- V2Ir3Zn in P4/mmm, (110) surface, 7.9 Å film: PBEsol density of states within about 0.2 eV of the Fermi level 0.995 states/eV per atom
- 2H-NbSe2 in P63/mmc, Cl substituting for Se, 1 in 16: HSE06+D3(BJ) (remark: doubtful: it includes the strain energy of another functional's geometry) substitution energy -1.17 eV
- SrTlO2Br in P21/m, (010) surface, 6.5 Å film: HSE03 theoretical smallest direct gap 3.239 eV
- intermetallic La8RuIrPt2 in P2/m, neutral Ru self-interstitial, 24-atom cell: r2SCAN density of states within about 0.4 eV of the Fermi level 0.841 states/eV per atom
- Cu2SiTe3 in Cm, neutral Cu-on-Si antisite, 30-atom cell, from the pure elements: r2SCAN formation energy -0.14 eV
- gamma-Ba4Ta2O9 in P63/m, substitutional Lu on the Ba site (site 3 of 3), 1 in 8: PBEsol net spin moment of the cell 1 μB, largest spin moment on one atom 0.203 μB
- HfTa4N4 in I4/m: vdW-DF-cx (remark: doubtful: it includes the strain energy of another functional's geometry) formation energy -1.38 eV per atom
- K4PdP2S8 in P-1, N substituting for S (site 4 of 4), 1 in 16: r2SCAN substitution energy 2.19 eV
- calcium iridium oxide (Ca5Ir3O12) in P-62m, substitutional Se on the O site (4-fold site), 1 in 24: LDA (remark: doubtful: it includes the strain energy of another functional's geometry) substitution energy 3.66 eV
- intermetallic Ti2NbRu3 in P4/mmm, (101) facet, 8.7 Å film: r2SCAN+SOC (remark: doubtful: it includes the strain energy of another functional's geometry) surface energy 2.86 J/m²
- intermetallic Ba2Pt, film with its surfaces parallel to the (11-20) planes, about 9 Å thick, with Cu for the outermost Pt: PBEsol mean distance to the nearest neighbour 3.046 Å, height between the outermost atoms 6.794 Å, distance from a replaced site to the nearest atom of the rest of the film 3.147 Å
- intermetallic YPtAg2 in I4/mmm, neutral Pt antisite on the Y site, 36-atom cell: r2SCAN+D3(BJ)-ATM+SOC density of states within about 0.4 eV of the Fermi level 0.372 states/eV per atom
- W2MoSiC4 in P3m1, neutral C vacancy (next to 3 Mo and 1 W), 32-atom cell, from the pure elements: HSE06 (remark: doubtful: it includes the strain energy of another functional's geometry) formation energy 0.23 eV
- intermetallic Mn2FeAl3 in P4/mmm, (101) facet, 8.1 Å film: r2SCAN (remark: doubtful: it includes the strain energy of another functional's geometry) surface energy 1.82 J/m²
- YRu2GeSi in I4mm: HSE06 (remark: doubtful: it includes the strain energy of another functional's geometry) formation energy -0.95 eV per atom
- silver tin antimonide (Ag6SnSb) in P4/mmm, substitutional In on the Sn site, 1 in 4: PBEsol (remark: doubtful) substitution energy -0.05 eV
- magnesium zirconium nitride (MgZr2N3) in Pnma: PBEsol (remark: without LO-TO splitting) highest zone-center phonon frequency 595 cm⁻¹
- HfZr2CN2 in I4/mmm, (100) facet, 9.7 Å film: HSE06 (remark: doubtful: it includes the strain energy of another functional's geometry) surface energy 3.22 J/m²
- cerium ruthenium germanide (CeRu2Ge2) in I4/mmm: BEEF-vdW density of states within about 0.4 eV of the Fermi level 1.210 states/eV per atom, spin polarisation near the Fermi level 47.85 %, largest spin moment on one atom 0.789 μB [experiment: ordered moment = 1.96 μB (for Ce)]
- chalcopyrite copper gallium selenide, (110) facet, 7.9 Å film: PBEsol ionization potential 5.18 eV
- barium magnesium iron oxide (Ba3MgFe2O9) in P-3m1, neutral Ba vacancy (site 2 of 2), 30-atom cell: HSE06 (remark: doubtful) net spin moment of the cell 2 μB
- zinc tungsten oxide in P21/c, (010) facet, 9.3 Å film: WC electron affinity 4.46 eV
- intermetallic Ti2TaNb8 in C2/m, (001) facet, 12.3 Å film: r2SCAN mean distance to the nearest neighbour 2.700 Å, distance between the film's outermost nuclei 11.18 Å, shortest distance between two atoms 2.622 Å
- FeSi in Pm-3m, Ge substituting for Fe, 1 in 16: rSCAN density of states within about 0.4 eV of the Fermi level 0.571 states/eV per atom
- perovskite strontium tin oxide in Pnma, (001) facet, 5.7 Å film: PBEsol electron affinity 2.98 eV
- Ti2GaC MAX phase in P63/mmc, (10-10) facet, 10.5 Å film: PBEsol work function 3.81 eV
- Ba4Mg5Y in P4/mmm, (110) surface, 8.7 Å film: HSE06 work function 2.65 eV
- tantalum niobium phosphide (Ta2NbP3), film with its surfaces parallel to the (10-10) planes, about 10 Å thick ({11-20} on the underlying hexagonal axes), with Ti for the outermost Ta: HSE06 theoretical band gap 0.00 eV
- stillwellite-type strontium borophosphate, neutral H interstitial, 24-atom cell: optB88-vdW theoretical gap between filled and empty levels 2.115 eV
- chromium germanide (Cr3Ge) in Pm-3n, substitutional Sb on the Ge site, 1 in 8: PBEsol density of states within about 0.4 eV of the Fermi level 0.784 states/eV per atom
- breyite (CaSiO3) in P-1: HSE06 formation energy -3.16 eV per atom [experiment: formation enthalpy = -1630 kJ/mol (wollastonite, 298 K, derived from reaction equilibria, phase equilibrium experiments)]
- intermetallic Ni3AuIn2 in P-6m2, neutral In antisite on the Ni site, 36-atom cell: TM density of states within about 0.4 eV of the Fermi level 0.601 states/eV per atom